With optB88-vdW, we obtain for a Ta2O5(1 1 0) slab (space group Cmmm) (7.4 Å thin film) an electron affinity of 4.1 eV. Experimentally, Ta2O5 (phase not stated) has an electron affinity of 3.3 eV.
With rev-vdW-DF2, we obtain for a sheet of orthorhombic GeS (space group Pnma) (1 layer) an electron affinity of 3.6 eV. Experimentally, GeS (Pnma) has an electron affinity of 4.11 eV (photoemission ionisation energy minus band gap).
With GGA-PBE, we obtain for a BAl2P2As(1 0 0) slab (space group Imm2) (5.5 Å thin film) an electron affinity of 5.1 eV.
With r2SCAN meta-GGA, we obtain for an A-type Sc2O3(0001) slab (5.6 Å thin film) an electron affinity of 3.0 eV.
With HSE06 hybrid DFT, we obtain for the (11-20) surface of InAlO3 (space group R3c) (7.8 Å film) an electron affinity of 4.4 eV.
With GGA-PBEsol, we obtain for a ZnO(1 0 0) slab (space group P4_2/mnm) (11.0 Å thin film) an electron affinity of 4.7 eV. As measured, ZnO (wurtzite, P63mc) has an electron affinity of 4.35 eV.
With r2SCAN+D3(BJ), we obtain for a nanosheet of MnBi2Te4 (space group R-3m) (thickness of 2 layers) an electron affinity of 4.0 eV.
With PBEsol+D3(BJ), we obtain for a zinc-blende InP(1 1 0) slab (16.8 Å thin film) an electron affinity of 4.4 eV. Experimentally, the (110) surface of InP (F-43m) has an electron affinity of 4.38 eV (single crystal, (110) face, photoelectric threshold minus gap).
Calculations on a layered α-LiAlO2(11-20) slab (5.6 Å thin film) with PBE0@PBE yield an electron affinity of 1.7 eV.
Calculations on an InGa4Sb5(11-20) slab (space group R3m) (6.7 Å thin film) with GGA-PBEsol yield an electron affinity of 4.3 eV.
Calculations on an AlYO3(11-20) slab (space group P3m1) (5.0 Å thin film) with GGA-PBEsol yield an electron affinity of 2.6 eV.
With GGA-PBE, we obtain for a RbKCl2(1 1 0) slab (space group P4/mmm) (19.7 Å thin film) an electron affinity of 1.3 eV.
With GGA-PBE, we obtain for V_{Nb}^0 (5-fold site) in a sheet of Nb2O5 (28-atom supercell) (remark: doubtful) an electron affinity of 8.7 eV.
Calculations on a nanosheet of Bi4SeTe5 (space group P2/m) (thickness of 2 layers) with HSE06 hybrid DFT yield an electron affinity of 4.5 eV.
Calculations on a nanosheet of InS (space group C2/m) (1-layer) with PBE+D3(BJ) yield an electron affinity of 3.7 eV.
Calculations on a Li2CdZnP2(11-20) slab (space group R3m) (8.4 Å thin film) with PBE0@PBE yield an electron affinity of 2.6 eV.